{"compound": "cubic perovskite PbGeO₃", "system": "uniaxial strain ε = -2% along [001]", "method": "SevenNet-0+D3(BJ) (machine-learned potential)", "atomic volume [A^3/atom]": 11.5, "measured": "unstrained PbGeO3 (R-3): volume 17.08 Å³/atom (293 K, diffraction)"}
{"compound": "rhombohedral RhCo", "space_group": "No. 166", "system": "-2% (112̄0) biaxial strain", "method": "PBEsol", "length of lattice vector c [Å]": 24.40, "density [g/cm^3]": 11.36, "nearest-neighbor distance averaged over all atoms [Å]": 2.441, "shortest center-to-vertex distance in the Co coordination polyhedron [Å]": 2.366, "d_max from Co to its first coordination shell [Å]": 2.637, "relative change in the (112̄0) interplanar spacing [%]": 1.405}
{"compound": "orthorhombic AuNiSe₂", "space_group": "No. 38", "system": "under 1.5 GPa", "method": "PBE", "density of states N(E) averaged over approximately EF ± 0.4 eV [states/eV per atom]": 0.800}
{"compound": "orthorhombic Sb₂Ni₂Al₂O₉", "space_group": "No. 55", "method": "PBE+U", "E_f [eV per atom]": -2.05}
{"compound": "tetragonal InGa₂B₂As₅", "space_group": "No. 119", "method": "LAK", "computed direct gap Eg,dir [eV]": 0.637}
{"compound": "orthorhombic Nb₂O₅", "space_group": "No. 25", "system": "-1% (010) biaxial strain", "method": "PBEsol", "atomic volume [A^3/atom]": 12.1, "measured": "unstrained Nb2O5 (C2/c): volume 11.91 Å³/atom (diffraction)"}
{"compound": "tetragonal CsInNb₂O₇", "space_group": "No. 123", "method": "MACE-MPA-0 (machine-learned potential)", "atomic volume [A^3/atom]": 16.4}
{"compound": "monoclinic Ti₂TaNb₃N₆", "space_group": "No. 8", "system": "-2.4% (100) biaxial strain", "method": "PBE", "a-axis length [Å]": 13.59, "unit-cell edge length b [Å]": 3.005, "length of lattice vector c [Å]": 6.043, "density [g/cm^3]": 8.815, "nearest-neighbor distance averaged over all atoms [Å]": 2.110, "shortest center-to-vertex distance in the Ta coordination polyhedron [Å]": 2.120}
{"compound": "monoclinic Pd₂GeSi", "space_group": "No. 6", "method": "PET-OMat-S (machine-learned potential)", "E_f [eV per atom]": -0.44}
{"compound": "monoclinic SnSi₁₁", "space_group": "No. 8", "system": "under 4 GPa", "method": "r2SCAN", "a-axis length [Å]": 10.69, "unit-cell edge length b [Å]": 3.832, "length of lattice vector c [Å]": 12.83, "density [g/cm^3]": 2.702, "nearest-neighbor distance averaged over all atoms [Å]": 2.322, "shortest center-to-vertex distance in the Sn coordination polyhedron [Å]": 2.490}
{"compound": "monoclinic In₂SiGeO₇", "space_group": "No. 8", "method": "PBEsol", "remark": "without LO-TO splitting", "highest optical phonon frequency at Γ [cm-1]": 1060}
{"compound": "trigonal TiCrC", "space_group": "No. 156", "method": "optB88-vdW", "density of states N(E) averaged over approximately EF ± 0.2 eV [states/eV per atom]": 0.895, "avg. Fermi velocity vF [10⁵ m/s]": 1.696, "spin polarisation in the vicinity of the Fermi level [%]": -8.78, "largest local spin magnetic moment μ_spin [μ_B]": 0.397}